Boltzmann equation in the hybrid HSE06, with In's mass set to 175 gives GaInZnO4 [R3m] (temperature: 300, grain: 20, mass of: In, mass: 175.0) a proportion of lattice thermal conductivity due to interband phonon tunnelling at 300 K (Boltzmann transport, HSE06, modified mass for one element) of 1.29 %, a proportion of heat-carrying phonon scattering due to 4-phonon interactions at 300 K (Peierls-Boltzmann equation, HSE06 hybrid functional, one element assigned a different mass) of 5.3 %, a κL-weighted median phonon MFP at 300 K (HSE06 BTE, one element's atomic mass modified) of 125.1 nm, a lattice thermal conductivity along the a axis at 300 K from the Boltzmann transport equation using HSE06, with the mass of one element altered of 22.38 W/m-K, a κL along b at 300 K (BTE, HSE06, one element's mass modified) of 22.38 W/m-K and a c-axis κL at 300 K (HSE06, phonon BTE, one element's mass modified) of 16.62 W/m-K.
an optimally tuned hybrid with spin-orbit coupling gives AlLuO3 [Pnma] a computed band gap of 9.0 eV.
HSE06 with spin-orbit coupling gives InCuP2Se6 [R-3] a ΔEg (smallest vertical gap minus band gap, HSE06 with SOC) of 0.02 eV and a decrease in the HSE06 bandgap on including SOC of 0.08 eV.
r²SCAN+rVV10, for the best-conducting or the mean polarisation gives Ti5O2 [C2/c] (remark: above a zero of ε1 at 0.62 eV that is too damped to count) a first plasmon energy Ep (best-conducting or mean polarisation) of 15.35 eV.
r²SCAN with the coupling to phonons predicts that ReZrGe [P-62m] has a γ (r2SCAN) of 2.09 mJ/(mol K²).
Meep, on r²SCAN gives ZnSc2Si3 [Fmmm] a wire-grid polarisation extinction ratio for 193 nm light of 19.9 dB and a pass-axis transmittance of the wire grid at 193 nm of 35 %.
r2SCAN meta-GGA predicts that In3La9C2 [P-3m1] has a K0 of 44 GPa.
r²SCANh predicts that Cu2SiSe3 [Cc] has a computed lowest direct bandgap of 1.38 eV, a mass per unit volume of 5.25 g cm⁻³ and an energy above the lowest-energy combination of other phases of -1 meV atom⁻¹. As measured, Cu2SiSe3 (Cc) has a density of 5.15 g/cm³ (β, monoclinic).
r²SCAN, of the electrons alone, at long wavelengths gives Al5Y9S21 [R3] a refractive index anisotropy (Δn) of 0.018 and a refractive index of 2.491.
r2SCAN meta-GGA gives orthorhombic Fe3B [Pnma] an E_form of -0.2 eV/atom.
r²SCAN, with independent particles predicts that Zn3Pd5Sr4 [Pm] has an extinction coefficient κ of the film at a wavelength of 248 nm of 1.64 and an optical constant n of the film at a wavelength of 248 nm of 1.01.
Meep, on r²SCAN gives Rh2SrB2 [Fddd] a wire-grid ER (365 nm) of 21.7 dB and a wire grid polariser transmission at 365 nm of 65 %.
HSE06 hybrid DFT gives HgSnS [Pmn21] (remark: with spin-orbit coupling) an energy above the lowest-energy combination of other phases of 44 meV atom⁻¹.
HSEsol gives V2ZrO6 [Cm] an E_form of -2.9 eV/atom.
r2SCAN meta-GGA predicts that Zn4Cu4Ca3 [Immm] has a rigidity modulus of 26 GPa and an E of 69 GPa.
r2SCAN meta-GGA predicts that Cd2Ga2O5 [R3m] has a mass per unit volume of 6.55 g cm⁻³, an energy above the lowest-energy combination of other phases of 176 meV atom⁻¹ and a cohesive energy of 4.00 eV/atom.
r2SCAN meta-GGA predicts that Nb4GeC2 [Cmcm] has a rigidity modulus of 105 GPa and an E of 274 GPa.
HSE06 hybrid DFT predicts that RuBaO4 [I41/a] (temperature: 300) has a Γ_4ph/Γ_total of heat-carrying modes (300 K, BTE, HSE06) of 16.1 % and a MFP below which phonons contribute 50% of κ_lat at 300 K (HSE06, BTE) of 9.5 nm.
HSE06 hybrid DFT predicts that Ti12K2O25 [P1] has a mass per unit volume of 3.55 g cm⁻³ and an energy above the lowest-energy combination of other phases of 15 meV atom⁻¹.
HSE06 hybrid DFT predicts that NaCa3MgFeSi4O14 [P1] has a computed lowest direct bandgap of 4.63 eV.
Meep, on r²SCAN gives Y8As3S4 [C2/m] a wire-grid polarisation extinction ratio for 248 nm light of 25.8 dB and a pass-axis transmittance of the wire grid at 248 nm of 47 %.
r²SCAN+U gives Ba3CrO5 [I4/mcm] an energy liberated by reaction with solid H2O of 0.96 eV per molecule.
HSE06 hybrid DFT predicts that InGaS3 [P61] has a computed lowest direct bandgap of 3.21 eV. In the lab, it shows a band gap of 2.73 eV (imaging spectroscopic ellipsometry).
r²SCANh gives RhLiS2 [P-3m1] an E_form of -1.0 eV/atom.